{"compound": "cubic diamond (C)", "method": "GGA-PBE", "VRH Poisson's ratio": 0.069, "calculated Vickers hardness (empirical relation) [GPa]": 78.98, "aggregate compressional wave velocity VP [km/s]": 17.98, "transverse wave speed cT in a polycrystalline solid [km/s]": 12.24, "θD^el [K]": 2222, "experimental value": "Poisson's ratio = 0.07 (diamond, 298 K), hardness = 8000 kgf/mm² (diamond), longitudinal speed of sound = 18000 m/s, or 18 km/s (diamond, average value), transverse speed of sound = 12300 m/s (diamond), Debye temperature = 2200 K (diamond, single crystal, calorimetric)"}
{"compound": "Ge", "method": "LDA", "VRH Poisson's ratio": 0.197, "calculated Vickers hardness (empirical relation) [GPa]": 8.356, "aggregate compressional wave velocity VP [km/s]": 5.154, "transverse wave speed cT in a polycrystalline solid [km/s]": 3.166, "θD^el [K]": 372.1, "experimental value": "Poisson's ratio = 0.278 (close to -s12/s11, cube-axis value), Knoop hardness = 800 kgf/mm² (diamond, 298 K), longitudinal speed of sound = 5400 m/s, transverse speed of sound = 3.26 km/s, Debye temperature = 374 K (pure)"}
{"compound": "GeSnO₄", "space_group": "#216", "method": "r²SCAN", "VRH Poisson's ratio": 0.405, "aggregate compressional wave velocity VP [km/s]": 6.773, "transverse wave speed cT in a polycrystalline solid [km/s]": 2.707, "θD^el [K]": 313.5}
{"compound": "Sb2Mn2O7", "space_group": "Fd-3m", "method": "GGA-PBEsol", "remark": "not the ground state", "VRH Poisson's ratio": 0.304, "aggregate compressional wave velocity VP [km/s]": 7.024, "transverse wave speed cT in a polycrystalline solid [km/s]": 3.725, "θD^el [K]": 554.2}
{"compound": "zinc-blende BP", "space_group": "#216", "method": "rev-vdW-DF2", "VRH Poisson's ratio": 0.128, "calculated Vickers hardness (empirical relation) [GPa]": 24.54, "aggregate compressional wave velocity VP [km/s]": 11.33, "transverse wave speed cT in a polycrystalline solid [km/s]": 7.399, "θD^el [K]": 1064, "experimental value": "Poisson's ratio = 0.15 (polycrystal, derived from nanoindentation modulus and X-ray bulk modulus), Knoop hardness = 3600 kgf/mm², Debye temperature = 985 K"}
{"compound": "α-Sn", "method": "GGA-PBE", "VRH Poisson's ratio": 0.262, "calculated Vickers hardness (empirical relation) [GPa]": 3.060, "aggregate compressional wave velocity VP [km/s]": 3.424, "transverse wave speed cT in a polycrystalline solid [km/s]": 1.946, "θD^el [K]": 193.6, "experimental value": "Debye temperature = 210 K (gray, calorimetric, low-temperature limit); Sn (I41/amd): Vickers hardness = 5 kgf/mm² (typical value), longitudinal speed of sound = 3.32 km/s (293 K, isotropic solid), transverse speed of sound = 1670 m/s (298 K, rolled); Sn (β (white), I41/amd): Poisson's ratio = 0.332"}
{"compound": "CdIn2S4", "space_group": "Fd-3m", "method": "GGA-PBEsol", "VRH Poisson's ratio": 0.355, "aggregate compressional wave velocity VP [km/s]": 4.602, "transverse wave speed cT in a polycrystalline solid [km/s]": 2.184, "θD^el [K]": 257.9, "experimental value": "Debye temperature = 480 K (200 K, calorimetric, effective value from heat capacity at this temperature)"}
{"compound": "SrSn₃Te₄", "space_group": "#221", "method": "GGA-PBE", "VRH Poisson's ratio": 0.255, "aggregate compressional wave velocity VP [km/s]": 3.440, "transverse wave speed cT in a polycrystalline solid [km/s]": 1.972, "θD^el [K]": 200.7}
{"compound": "L12 TiPd3", "space_group": "Pm-3m", "method": "r²SCAN+SOC", "VRH Poisson's ratio": 0.298, "aggregate compressional wave velocity VP [km/s]": 5.581, "transverse wave speed cT in a polycrystalline solid [km/s]": 2.995, "θD^el [K]": 406.0}
{"compound": "body-centered cubic V", "method": "GGA-PBE", "VRH Poisson's ratio": 0.392, "aggregate compressional wave velocity VP [km/s]": 6.324, "transverse wave speed cT in a polycrystalline solid [km/s]": 2.663, "θD^el [K]": 375.6, "experimental value": "Poisson's ratio = 0.36 (bcc), longitudinal speed of sound = 6023 m/s, or 6.023 km/s (293 K), transverse speed of sound = 2.8 km/s (isotropic average of ultrasonic elastic constants of Katahara et al.), Debye temperature = 399 K (0 K, from elastic constants)"}
{"compound": "Ca3AsBr3", "space_group": "Pm-3m", "method": "r²SCAN", "VRH Poisson's ratio": 0.227, "aggregate compressional wave velocity VP [km/s]": 4.561, "transverse wave speed cT in a polycrystalline solid [km/s]": 2.709, "θD^el [K]": 288.1}
{"compound": "Ba₂GdSbO₆ double perovskite", "method": "GGA-PBE", "VRH Poisson's ratio": 0.259, "aggregate compressional wave velocity VP [km/s]": 5.721, "transverse wave speed cT in a polycrystalline solid [km/s]": 3.264, "θD^el [K]": 430.5}
{"compound": "rock-salt ScSb", "method": "r²SCAN", "VRH Poisson's ratio": 0.254, "aggregate compressional wave velocity VP [km/s]": 4.821, "transverse wave speed cT in a polycrystalline solid [km/s]": 2.770, "θD^el [K]": 311.0}
{"compound": "RbAlO2", "space_group": "Fd-3m", "method": "GGA-PBEsol", "VRH Poisson's ratio": 0.311, "aggregate compressional wave velocity VP [km/s]": 6.409, "transverse wave speed cT in a polycrystalline solid [km/s]": 3.354, "θD^el [K]": 440.9}
{"compound": "rock-salt ZnO", "space_group": "Fm-3m", "method": "optB88-vdW", "VRH Poisson's ratio": 0.333, "aggregate compressional wave velocity VP [km/s]": 6.195, "transverse wave speed cT in a polycrystalline solid [km/s]": 3.101, "θD^el [K]": 477.8, "experimental value": "ZnO (P63mc): Poisson's ratio = 0.36 (polycrystal, 298 K), longitudinal speed of sound = 6.33 km/s; ZnO (wurtzite, P63mc): transverse speed of sound = 2.833 km/s (single crystal, 293 K, Hill average from single-crystal constants, ultrasonic pulse), Debye temperature = 416 K (extrapolated to 0 K)"}
{"compound": "cubic CsPbCl₃", "method": "vdW-DF2", "VRH Poisson's ratio": 0.321, "aggregate compressional wave velocity VP [km/s]": 3.246, "transverse wave speed cT in a polycrystalline solid [km/s]": 1.667, "θD^el [K]": 163.6, "experimental value": "Poisson's ratio = 0.373 (cubic perovskite, single crystal, 323 K, isotropic Hill average from single-crystal elastic constants, ultrasonic pulse), longitudinal speed of sound = 2.594 km/s (cubic perovskite, 323 K, isotropic Hill average from single-crystal constants, pulse ultrasonic elastic constants), transverse speed of sound = 1.166 km/s (cubic perovskite, 323 K, isotropic Hill average from single-crystal constants, pulse ultrasonic elastic constants), Debye temperature = 119 K (cubic perovskite, single crystal, 323 K, from elastic constants, isotropic Hill average from single-crystal elastic constants, ultrasonic pulse)"}
{"compound": "zinc-blende ZnS", "method": "GGA-PBE", "VRH Poisson's ratio": 0.292, "aggregate compressional wave velocity VP [km/s]": 5.295, "transverse wave speed cT in a polycrystalline solid [km/s]": 2.868, "θD^el [K]": 349.8, "experimental value": "Poisson's ratio = 0.318 (isotropic average of measured elastic constants), longitudinal speed of sound = 5.38 km/s (sphalerite), transverse speed of sound = 2.78 km/s (from the shear modulus and density), Debye temperature = 315 K (zincblende)"}
{"compound": "Sm-type Li", "method": "GGA-PBEsol", "remark": "doubtful", "VRH Poisson's ratio": 0.350, "transverse wave speed cT in a polycrystalline solid [km/s]": 2.825, "θD^el [K]": 348.0, "experimental value": "Li (Im-3m): Poisson's ratio = 0.381 (acoustic pulse-echo), transverse speed of sound = 2.8 km/s, Debye temperature = 344 K (low-temperature value)"}
{"compound": "cubic GeTe", "space_group": "#225", "method": "rev-vdW-DF2", "VRH Poisson's ratio": 0.175, "aggregate compressional wave velocity VP [km/s]": 4.108, "transverse wave speed cT in a polycrystalline solid [km/s]": 2.579, "θD^el [K]": 278.4, "experimental value": "GeTe (R3m): Poisson's ratio = 0.27 (resonant ultrasound spectroscopy at room temperature), longitudinal speed of sound = 2.98 km/s (polycrystal, 300 K, resonant ultrasound); GeTe (rhombohedral, R3m): transverse speed of sound = 1.959 km/s (ceramic, 300 K, ultrasonic flaw detector), Debye temperature = 215.3 K (ceramic, 300 K, from elastic constants, derived from ultrasonic sound velocities)"}
{"compound": "LuIn3", "space_group": "Pm-3m", "method": "GGA-PBEsol", "VRH Poisson's ratio": 0.306, "aggregate compressional wave velocity VP [km/s]": 3.305, "transverse wave speed cT in a polycrystalline solid [km/s]": 1.747, "θD^el [K]": 203.9, "experimental value": "Debye temperature = 151 K (single crystal, Grüneisen-Bloch fit to resistivity)"}
{"compound": "Li₃SbTe₄", "space_group": "#215", "method": "GGA-PBE", "VRH Poisson's ratio": 0.255, "aggregate compressional wave velocity VP [km/s]": 1.735, "transverse wave speed cT in a polycrystalline solid [km/s]": 0.995, "θD^el [K]": 96.36}
{"compound": "La₃AlP", "space_group": "#221", "method": "GGA-PBE", "VRH Poisson's ratio": 0.254, "aggregate compressional wave velocity VP [km/s]": 4.363, "transverse wave speed cT in a polycrystalline solid [km/s]": 2.504, "θD^el [K]": 253.5}
{"compound": "Ag", "method": "GGA-PBE", "VRH Poisson's ratio": 0.363, "aggregate compressional wave velocity VP [km/s]": 3.576, "transverse wave speed cT in a polycrystalline solid [km/s]": 1.656, "θD^el [K]": 212.6, "experimental value": "Poisson's ratio = 0.37 (fcc, annealed), longitudinal speed of sound = 3.65 km/s (polycrystal, 295 K), transverse speed of sound = 1.6 km/s (0.99 fine), Debye temperature = 220 K (approximate value)"}
{"compound": "rock-salt PbSe", "space_group": "Fm-3m", "method": "GGA-PBE", "VRH Poisson's ratio": 0.255, "aggregate compressional wave velocity VP [km/s]": 3.245, "transverse wave speed cT in a polycrystalline solid [km/s]": 1.860, "θD^el [K]": 198.1, "experimental value": "Poisson's ratio = 0.29 (rock salt, ultrasonic sound velocity), longitudinal speed of sound = 3220 m/s (NaCl type), transverse speed of sound = 1760 m/s, or 1.76 km/s (NaCl type), Debye temperature = 138 K (200 K, calorimetric)"}
{"compound": "Cu3Au-type AuAg₃", "method": "GGA-PBEsol", "VRH Poisson's ratio": 0.376, "aggregate compressional wave velocity VP [km/s]": 3.723, "transverse wave speed cT in a polycrystalline solid [km/s]": 1.662, "θD^el [K]": 218.5}
{"compound": "rock-salt HfC", "method": "GGA-PBE", "VRH Poisson's ratio": 0.192, "aggregate compressional wave velocity VP [km/s]": 6.201, "transverse wave speed cT in a polycrystalline solid [km/s]": 3.828, "θD^el [K]": 540.4, "experimental value": "Poisson's ratio = 0.18 (298 K), Debye temperature = 549 K (NaCl type, calorimetric)"}
{"compound": "Cs₂AgAlBr₆", "space_group": "#225", "method": "GGA-PBE", "VRH Poisson's ratio": 0.376, "aggregate compressional wave velocity VP [km/s]": 2.608, "transverse wave speed cT in a polycrystalline solid [km/s]": 1.161, "θD^el [K]": 121.9}
{"compound": "SrCaMn2O6", "space_group": "Fm-3m", "method": "GGA-PBEsol", "remark": "not the ground state", "VRH Poisson's ratio": 0.258, "aggregate compressional wave velocity VP [km/s]": 8.043, "transverse wave speed cT in a polycrystalline solid [km/s]": 4.596, "θD^el [K]": 692.0}
{"compound": "PtAs₂", "space_group": "#205", "method": "r²SCAN", "VRH Poisson's ratio": 0.237, "aggregate compressional wave velocity VP [km/s]": 5.187, "transverse wave speed cT in a polycrystalline solid [km/s]": 3.046, "θD^el [K]": 383.0, "experimental value": "Debye temperature = 325 K (approximate)"}
{"compound": "ScF3", "space_group": "Pm-3m", "method": "GGA-PBEsol", "VRH Poisson's ratio": 0.309, "aggregate compressional wave velocity VP [km/s]": 7.717, "transverse wave speed cT in a polycrystalline solid [km/s]": 4.054, "θD^el [K]": 532.1}
{"compound": "Si₅Ge₃", "space_group": "#215", "method": "GGA-PBEsol", "VRH Poisson's ratio": 0.220, "calculated Vickers hardness (empirical relation) [GPa]": 8.775, "aggregate compressional wave velocity VP [km/s]": 6.748, "transverse wave speed cT in a polycrystalline solid [km/s]": 4.045, "θD^el [K]": 483.4}
{"compound": "cuprite (Cu₂O)", "method": "LDA", "VRH Poisson's ratio": 0.486, "aggregate compressional wave velocity VP [km/s]": 4.770, "transverse wave speed cT in a polycrystalline solid [km/s]": 0.774, "θD^el [K]": 114.0, "experimental value": "Poisson's ratio = 0.453 (Cu2O type, 293 K, Hill average from single-crystal elastic constants, ultrasonic pulse), longitudinal speed of sound = 4.5 km/s (single crystal), Debye temperature = 181 K (from elastic constants)"}